First-principles data

With r2SCAN, we obtain for a (100) slab of rutile-type chromium dioxide (8.8 Å film) a work function of 6.59 eV. Calculations on Ba5SrS4O2 (C2/m) with r2SCAN yield a directional harmonic mean hole mass ⟨1/mh*⟩⁻¹ of 0.702 m_0. Calculations on a neutral Va_H center in Ni2H (P-3m1) (27-atom cell) with OFR2 yield a density of states within about 0.4 eV of the Fermi energy of 1.345 states/eV per atom, a spin polarization near the Fermi level of -32.38 %, a net spin magnetisation per cell of 4.454 Bohr magnetons and a largest atomic spin magnetic moment of 0.351 Bohr magnetons. Calculations on a neutral Se vacancy in Al2SSe2 (Imm2) (45-atom cell, from the pure elements) with MS-B86bl (remark: doubtful: it includes the strain energy of another functional's geometry) yield a defect formation energy of 3.49 eV. With r2SCAN, we obtain for a Te_Cl center in K4AuCl3 (Pm-3m) (1 in 12) a calculated largest spacing between adjacent energy levels near the Fermi level of 3.208 eV and a calculated E_LUMO − E_HOMO of 0.000 eV. With PBEsol, we obtain for a (100) slab of RhCo2Pt (I-4m2) (5.5 Å film) a work function of 5.05 eV. With r²SCAN+D3(BJ)-ATM+SOC, we obtain for a neutral N_i center in Ag2Cu (P4/mmm) (24-atom cell) a density of states within about 0.4 eV of the Fermi energy of 0.298 states/eV per atom. Calculations on Cd3HgS4 (Pmn21) with PET-OMAD-S (machine-learned potential) yield a cell volume per atom of 24.9 Å3/atom. With r2SCAN, we obtain for Cu4Hg2SiGeS4Se4 (P1) (remark: doubtful: the gap is so narrow that the bands may be inverted) an average electron effective mass of 0.07 m_0. With PBEsol, we obtain for BeAg2SiSe4 (I-4) an a-axis lattice constant of 5.802 Å, a lattice constant c of 10.35 Å, a D_calc of 5.422 g cm⁻³, an average nearest-neighbor distance ⟨dNN⟩ of 2.333 Å and an Ag–neighbour distance averaged over the 4 closest atoms of 2.606 Å. Calculations on L12 HfIr3 with OFR2 yield a cell volume per atom of 15.1 Å3/atom. In experiments on it, the volume is 15.23 Å³/atom (diffraction). Calculations on a (0001) slab of PtCu3 (P63/mmc) (8.4 Å film) with LDA (remark: doubtful: it includes the strain energy of another functional's geometry) yield a surface energy σ of 1.84 J m⁻². Calculations on a Zr_Nb center in NbAs2 (niobium diarsenide) (C2/m) (1 in 16) with r2SCAN yield an a-axis lattice constant of 9.388 Å, a unit-cell parameter b of 3.418 Å, a lattice constant c of 7.875 Å, a mean distance between the dopant and its 11 nearest neighbours of 2.915 Å and a volume change per atom of 0.616 %. Calculations on a Cd_Mg center (site 2 of 3) in Mg7Sb (P-6m2) (1 in 42) with HSE06 (remark: doubtful) yield a substitutional energy of -0.30 eV. With r²SCAN+rVV10, we obtain for a Mg_Co center in Ta2Co (I4/mcm) (1 in 8) a density of states within about 0.4 eV of the Fermi energy of 0.899 states/eV per atom. Calculations on a Pd_Ir center (next to 4 Ir, 6 Ta and 2 W) in Ta3WIr4 (Pmmm) (1 in 16) with r2SCAN yield a substitutional energy of 0.66 eV. With r²SCAN+rVV10, we obtain for a (100) slab of CrIr2Rh (Ama2) (8.5 Å film) (remark: doubtful) a density of states within about 0.2 eV of the Fermi energy of 1.031 states/eV per atom, a spin polarization near the Fermi level of 25.39 % and a largest atomic spin magnetic moment of 3.213 Bohr magnetons. With DD-RSH-CAM, we obtain for a neutral Va_K center (3-fold site) in K7NbAs4 (Pmn21) (24-atom cell) a calculated largest spacing between adjacent energy levels near the Fermi level of 1.225 eV, a net spin magnetisation per cell of 1 Bohr magnetons and a largest atomic spin magnetic moment of 0.198 Bohr magnetons. Experimentally, undoped K7NbAs4 (Pmn21) has a band gap of 1.8 eV. With HSE06, we obtain for the (100) surface of YPtZnAl2 (I4mm) (10.2 Å film) (remark: doubtful: it includes the strain energy of another functional's geometry) a surface energy σ of 1.46 J m⁻². With r2SCAN, we obtain for a (110) slab of Mg3Y4Ru2 (P2/m) (6.8 Å film) a calculated Eg of 0.00 eV. Calculations on MgTi2O5 (magnesium dititanate) (C2/c) with PBEsol yield a calculated largest spacing between adjacent energy levels near the Fermi level of 2.768 eV and a calculated E_LUMO − E_HOMO of 2.768 eV. As measured, MgTi2O5 (alloy, Cmcm) has a band gap of 3.4 eV. Calculations on K2IrBr6 (potassium hexabromoiridate(IV)) (C2/m) with r2SCAN yield a magnetization M of 0.11 μB per atom. Calculations on Zr4FeRu3Co16 (P-43m) with r2SCAN yield a magnetization M of 1.34 μB per atom. Calculations on substitutional iridium on the bismuth site in rhombohedral AlBiO₃ (12.5% Ir) with HSE06 yield a calculated largest spacing between adjacent energy levels near the Fermi level of 3.570 eV and a calculated E_LUMO − E_HOMO of 3.570 eV. With r2SCAN, we obtain for a neutral Va_S center (next to 3 Cr and 1 Ni) in Cr4NiGaS8 (I-4m2) (28-atom cell) (remark: doubtful: the cells may be in different spin or electronic states, so their differences needn't come from the stated change) a density of states within about 0.4 eV of the Fermi energy of 0.236 states/eV per atom and a spin polarization near the Fermi level of 84.54 %. With r²SCAN+rVV10, we obtain for a (001) slab of ZrP2O7 (zirconium pyrophosphate) (Pnnm) (8.2 Å film) a calculated Eg of 2.27 eV. Calculations on a (11-20) slab of La2FePdO6 (R-3) (11.3 Å film) with r2SCAN (remark: not the ground state) yield a surface energy σ of 0.88 J m⁻². Calculations on a neutral Va_Pt center in FePt3 (P63/mmc) (24-atom cell) with r2SCAN (remark: doubtful) yield a net spin magnetisation per cell of 27.57 Bohr magnetons. With r2SCAN, we obtain for the (100) surface of Ti3TaW4 (Cmm2) (7.9 Å film) a work function of 3.82 eV. Calculations on a (110) slab of Mg2Sc2Co (I4/mmm) (8.8 Å film) with LDA yield a work function of 3.71 eV. With PBEsol, we obtain for a H_O center in β-beryllium oxide (1 in 32) a substitutional energy of 8.86 eV. With r2SCAN, we obtain for Zr2Ni2GaSb (I-42d) a cell volume per atom of 18.0 Å3/atom.